crystal & space group & case & theory & theoretical direct gap E$_{g}$,dir [eV] & measured \\
\hline
Ag$_{2}$CdSiS$_{4}$ & Pmn2$_{1}$ & -2.4% biaxial strain in the (010) plane & LDA & 0.863 & unstrained Ag2CdSiS4 (Pmn21): band gap = 2.56 eV (powder, diffuse reflectance) \\
Ba$_{2}$SrSeO$_{6}$ & Fm$\bar{3}$m & - & r2SCANh & 4.248 & - \\
KMgP & P4/nmm & - & M05 & 3.493 & - \\
KScO$_{2}$ & P6$_{3}$/mmc & on the lattice of KLuO2 & HISS+SOC & 6.320 & - \\